Computed values

At the PBEsol level, the (100) face of Al3PAs2 in I-4m2, No. 119 (4.0 Å thick) shows a theoretical E_gap of 1.89 eV.
At the N12 level, Ge_{As} (5-fold site) in Ba2Ag4SbAs3 in C222, No. 21 (1 in every 9 substituted) (remark: doubtful: it includes the strain energy of another functional's geometry) shows an energy of substitution of 0.77 eV.
At the LDA level, MgCd2Sc6In3 in C2/m, No. 12 shows a near-Fermi-level density of states (DOS, window half-width ≈ 0.4 eV) of 0.815 states/eV per atom.
According to PBEsol, v_{Ca}^0 (13-fold site) in Ca5In2 in C2/c, No. 15 (simulation box of 28 atoms) has a near-Fermi-level density of states (DOS, window half-width ≈ 0.4 eV) of 0.805 states/eV per atom.
According to r²SCAN+D4, BiIn2SbTe6 in Pm, No. 6 has a volume per atom of 33.0 Å^3/atom.
According to r²SCAN, the (11-20) surface of YGaGe in P3m1 (10.3 Å film) (remark: doubtful: the cells may differ in a second way, such as a distortion that only some of them made, so their differences needn't come from the stated change) has a surface energy γ of 0.95 J/m^2.
At the r²SCAN level, Lu substituting for Mo in MoP in P3m1 (1 in 18) shows a unit-cell parameter a of 3.259 angstrom, a unit-cell edge length c of 3.195 angstrom, an average bond length at the dopant site (6 nearest neighbors) of 2.567 angstrom and a relative change in mean atomic volume of 1.907 %.
At the PET-OMat-S+D3(BJ) (machine-learned potential) level, WMo2S3Te3 in Cm, No. 8 shows a ΔH_f of -0.56 eV per atom.
According to PBEsol, Hf_{Ti} (site 2 of 3) in ScTi5Co6 in C2/m, No. 12 (1 in every 10 substituted) (remark: doubtful: two programs disagree under PBEsol) has a net μ_spin per cell of 7.074 μ_B.
According to revTPSS, MgPt4PdSb in P4/mmm, No. 123 has a near-Fermi-level density of states (DOS, window half-width ≈ 0.4 eV) of 0.420 states/eV per atom.
According to SevenNet-0 (machine-learned potential), ZrAuIn in P63/mmc has a volume per atom of 21.0 Å^3/atom.
At the r²SCAN level, SrZn2P2 in P-3m1, No. 164 shows a theoretical E_gap of 1.09 eV. As measured, it has a band gap of 1.7 eV (powder, diffuse reflectance).
According to N12, Te_{Cl} in Rb2KRhCl6 in P-3m1, No. 164 (1 in every 18 substituted) (remark: doubtful: it includes the strain energy of another functional's geometry) has an energy of substitution of 2.54 eV.
At the r²SCAN level, C_{N} (site 2 of 4) in YScN2 in P2/m, No. 10 (1 in every 12 substituted) shows a unit-cell parameter a of 5.787 angstrom, a unit cell dimension b of 3.336 angstrom, a unit-cell edge length c of 8.188 angstrom, an average bond length at the dopant site (6 nearest neighbors) of 2.377 angstrom and a relative change in mean atomic volume of 0.938 %.
According to LDA, Zn_{Ag} in AuAgF5 in C2/c, No. 15 (1 in every 4 substituted) (remark: doubtful: it includes the strain energy of another functional's geometry) has an energy of substitution of -3.26 eV.
At the r²SCAN+D3(BJ)-ATM level, v_{Ta}^0 in A15 Ta3Pt (simulation box of 32 atoms) shows a near-Fermi-level density of states (DOS, window half-width ≈ 0.4 eV) of 0.785 states/eV per atom.
At the GW (G₀W₀@r²SCAN) level, BaAg2HfSe4 in I222, No. 23 shows a theoretical E_gap of 1.71 eV.
According to r²SCAN, Ga_{Au} (site 4 of 5) in Pt3Au12Ag in P4/mmm, No. 123 (1 in every 24 substituted) has a near-Fermi-level density of states (DOS, window half-width ≈ 0.4 eV) of 0.278 states/eV per atom.
According to N12, Au_{Ge} in germanium(IV) sulfide in I-42d, No. 122 (1 in every 10 substituted) has a net μ_spin per cell of 1 μ_B and a largest local magnetic moment (spin contribution) of 0.112 μ_B.
According to PET-OMat-S (machine-learned potential), Ba3MgZn5Sb6 in P31m, No. 157 has a bulk modulus B of 39 GPa.
At the PBEsol level, a neutral W vacancy in NbWCr2 in P4/mmm (32-atom cell) shows a near-Fermi-level density of states (DOS, window half-width ≈ 0.4 eV) of 0.911 states/eV per atom.
At the PET-OMat-S (machine-learned potential) level, the (0001) surface of YbAl2Ge2 in P-3m1 (20.2 Å film) shows a surface energy γ of 0.82 J/m^2.
At the r²SCAN level, Ga_{Si} (12-fold site) in Ti10Si7 in P-31m, No. 162 (1 in every 14 substituted) shows an energy of substitution of 0.78 eV.
According to r²SCAN+rVV10, RuRhCo2Ni in Cm, No. 8 has a near-Fermi-level density of states (DOS, window half-width ≈ 0.4 eV) of 1.134 states/eV per atom, a spin polarization near the Fermi level of -15.11 % and a largest local magnetic moment (spin contribution) of 2.033 μ_B.
At the r²SCAN level, the (010) face of Ca5LaN4 in C2/m, No. 12 (3.6 Å thick) shows a theoretical E_gap of 0.00 eV.
According to r²SCAN, the (100) face of La2Ni4P3 in I-4m2, No. 119 (3.9 Å thick) has a theoretical E_gap of 0.00 eV.
At the PBEsol level, the (10-10) face of Ti5Co in P63/mmc, No. 194 (14.1 Å thick) shows a near-Fermi-level density of states (DOS, window half-width ≈ 0.2 eV) of 1.203 states/eV per atom.
At the GAM level, the (100) face of ScTiTaO6 in P42nm, No. 102 (9.4 Å thick) shows an IP of 7.55 eV.
At the HSE06 level, the (11-20) surface of MgLa2MnO6 in R-3 (5.5 Å film) shows an average distance from each atom to its closest neighbor of 1.949 angstrom, a distance between the top and bottom atomic planes of the slab of 4.705 angstrom and a shortest interatomic distance of 1.778 angstrom.
According to rev-vdW-DF2, Mo substituting for Nb (next to 2 Au and 12 Nb) in Nb3Au2 in I4/mmm (1 in 15) has a near-Fermi-level density of states (DOS, window half-width ≈ 0.4 eV) of 0.642 states/eV per atom.
At the PBEsol level, IrNiCu2 in P4mm, No. 99 shows a volume per atom of 11.9 Å^3/atom.
At the r²SCAN level, the (110) face of SnCoGe in F-43m, No. 216 (14.5 Å thick) shows a workfunction of 4.62 eV.